DFT results

BGa₃P₄ (space group Amm2, No. 38) / r²SCAN+D3(BJ) / atomic volume: 18.0 A^3/atom
Ba3Zr2PbO9 (space group P-3m1), -1.5% biaxial strain in the (0001) plane / r2SCAN / atomic volume: 14.8 A^3/atom
BiSbSc₂ (space group P6₃/mmc, No. 194), +1.5% biaxial strain parallel to (0001) / BEEF-vdW / atomic volume: 27.5 A^3/atom
Ge₅Se₅SnTe (space group P3m1, No. 156), pressurized to 1.5 GPa / HSE06 / atomic volume: 23.7 A^3/atom
infinite-layer CuO₂Sr (space group P4/mmm, No. 123) / LAK / atomic volume: 13.7 A^3/atom
ordered In₀.₂₅Al₀.₇₅P₀.₇₅As₀.₂₅ (space group Amm2, No. 38), pressurized to 2 GPa / r2SCAN / atomic volume: 21.8 A^3/atom
chalcopyrite magnesium silicon phosphide, under uniaxial strain of -2% in the [110] direction / PBEsol / atomic volume: 20.6 A^3/atom [lab value: unstrained MgSiP2 (I-42d): volume 20.65 Å³/atom (diffraction)]
MgZnNa2F6 (space group Fm-3m) / vdW-DF3-opt1 / atomic volume: 12.3 A^3/atom
AlGaSe₅ (space group I-4, No. 82), pressurized to 1 GPa / LDA / atomic volume: 22.7 A^3/atom
Hf₃MgO₄ (space group Pm-3m, No. 221) / r2SCAN / atomic volume: 11.5 A^3/atom
PbS₂Se₂Sn₂Zn (space group P2/m, No. 10) / r²SCAN-L / atomic volume: 25.1 A^3/atom
Pt2CoAl3 (space group P4/mmm), -0.75% uniaxial strain along [110] / r²SCAN+SOC / atomic volume: 13.3 A^3/atom
GaSSbSe₃ (space group P1, No. 1) / PBE0 / atomic volume: 30.0 A^3/atom
ordered CdS₀.₅Se₀.₅ (space group R3m, No. 160) / Stillinger-Weber (force field) / atomic volume: 26.2 A^3/atom
Cd2Mg2SeS3 (space group C2) / HISS / atomic volume: 24.6 A^3/atom
Pd₇V (space group I4/mmm, No. 139), under uniaxial strain of -1% in the [110] direction / PBEsol / atomic volume: 14.2 A^3/atom